Computed values

According to GGA-PBEsol, ordered In0.75Ga0.25N (C2/m, no. 12) (-1.6% biaxial strain in the (001) plane) has a lattice constant a of 10.02 Å, a lattice constant b of 4.509 Å, a lattice constant c of 9.162 Å, a density of 8.419 g/cm³, a mean distance to the nearest neighbour of 2.192 Å and a shortest distance from Ga to its first shell of neighbours of 2.138 Å.
Experiment gives WO3 (Pm-3m) a = 3.772 Å (powder). Experiment gives WO3 (P21/c) a density of 7.16 g/cm³ (crystalline, approximate). At the GGA-PBE level, ReO3-type WO3 shows a lattice constant a of 3.827 Å, a density of 6.867 g/cm³, a mean distance to the nearest neighbour of 1.914 Å, a shortest distance from W to its first shell of neighbours of 1.914 Å and a longest distance from W to its first shell of neighbours of 1.914 Å.
Experimentally, BaPt5 (P6/mmm) has a = 5.505, c = 4.337 Å (CaCu5 type, X-ray powder diffraction) and a density of 16.21 g/cm³ (CaCu5 type, X-ray density, X-ray powder diffraction). At the r²SCAN level, intermetallic BaPt5 (P6/mmm, no. 191) shows a lattice constant a of 5.583 Å, a lattice constant c of 4.313 Å, a density of 15.87 g/cm³ and a mean distance to the nearest neighbour of 2.781 Å.
According to GGA-PBE, Ni6MgAlC2 (P4/mmm) (+1.5% biaxial strain in the (001) plane) has a lattice constant a of 3.849 Å, a lattice constant c of 7.538 Å, a density of 6.356 g/cm³, a mean distance to the nearest neighbour of 2.053 Å, a shortest distance from Al to its first shell of neighbours of 2.591 Å and a longest distance from Al to its first shell of neighbours of 2.722 Å.